First-principles data

| Crystal | Space group | Case | Theory | Remark | Result | experiment |
|---|---|---|---|---|---|---|
| Cs3Bi2Br9 | P-3m1 | +3% uniaxial strain along [1-100] | PET-MAD-S 1.6 (machine-learned potential) | - | average volume per atom 40.1 A^3/atom | unstrained Cs3Bi2Br9 (P-3m1): volume = 38.79 Å³/atom (diffraction) |
| PbSnO2 | - | sheet, +3.2% biaxial strain in its plane | WC | - | electron band mass 0.50 m0 | - |
| CoNiGeSi | Pmn21 | - | DFT-PBEsol | - | average volume per atom 12.2 A^3/atom | - |
| tetragonal perovskite BaTiO3 | - | -2% biaxial strain in the (001) plane | GW (G₀W₀@PBE) | - | calculated band gap 3.56 eV | unstrained BaTiO3 (tetragonal, P4mm): band gap = 3.3 eV |
| γ-MoC | P-6m2 | -1% uniaxial strain along [0001] | MACE-MPA-0 (machine-learned potential) | - | strain energy per atom 1.866 meV per atom; axial stress under uniaxial loading (tensile positive) -5.749 GPa | - |
| lead magnesium iron hydride (PbMgFeH6) | F-43m | at 8 GPa | DFT-PBEsol | doubtful | directionally averaged hole effective mass (harmonic mean) 1.881 m0 | - |
| intermetallic W3Ru | P2/m | - | DFT-PBEsol | - | N(E) within ~0.2 eV of E_F 0.850 states/eV per atom; mean magnitude of the group velocity on the Fermi surface 4.549 10⁵ m/s | - |
| LiAgBrI | R3m | - | MACE-MPA-0 (machine-learned potential) | without LO-TO splitting | top zone-centre optical mode 189 cm-1 | - |
| cobalt nickel silicide (CoNi3Si8) | Cmmm | -2% uniaxial strain along [001] | DFT-PBE | - | lattice parameter along the a axis 7.643 Å; length of lattice vector b 10.93 Å; c 3.754 Å; theoretical density 4.868 g cm⁻³; average nearest-neighbour interatomic distance 2.320 Å; min. Si–1NN distance 2.307 Å | - |
| Ca2H3PO6 | P-62m | +2.4% uniaxial strain along [0001] | DFT-PBEsol | - | electron band mass 0.50 m0 | - |
| As1 P2 Sc1 Tl2 | P-6m2 | - | DFT-r2SCAN | - | N(E) within ~0.2 eV of E_F 0.219 states/eV per atom | - |
| gallium aluminum nitride (Ga5AlN6) | P3m1 | +1% uniaxial strain along [11-20] | PBE0@PBE | - | calculated band gap 4.08 eV | - |